Task: estimate the LDA result for Al2 N1 P1 (P-6m2).
Answer: hole effective mass (harmonic mean over directions) 1.165 m0

Q: What does GGA-PBEsol give for Ge3 Si2 Sn1 (Imm2) (-2% uniaxial strain along [010]) (remark: doubtful: the gap is so narrow that the bands may be inverted)?
A: The hole effective mass (harmonic mean over directions) is 0.093 m0.

Q: What does PET-OMat-S (machine-learned potential) give for TiPtSi2 (Pmmm) (remark: doubtful: it relaxed to a cell whose proportions differ from the given one's by over 8%)?
A: The ΔEf is -0.57 eV/atom.

Q: What does SevenNet-l3i5 (machine-learned potential) give for the Pt-Cd-Zn compound PtCd2Zn (P4/mmm) (-1% uniaxial strain along [001])?
A: The volume is 18.3 Å³/atom.

Q: What does GLLB-SC give for a nanosheet of Ge1 S1 Sb2 Te3 (-3% uniaxial strain in its plane, at right angles to a shortest lattice vector)?
A: The CBM effective mass is 0.29 m0.

Q: What does GGA-PBEsol give for Co3 Ge2 Si1 Zr3 (P-6) (on the lattice of Ti3Co3Ge2Si)?
A: The DOS near EF (about ±0.2 eV) is 0.623 states/eV per atom.

Q: What does GGA-PBE give for the Co-Fe compound CoFe2 (Fmmm)?
A: The ΔEf is -0.02 eV/atom.

Q: What does r2SCAN+rVV10 give for the Y-Cd compound YCd3 (Fm-3m)?
A: The volume is 22.3 Å³/atom.
Experimentally, it has a volume of 25.45 Å³/atom (diffraction).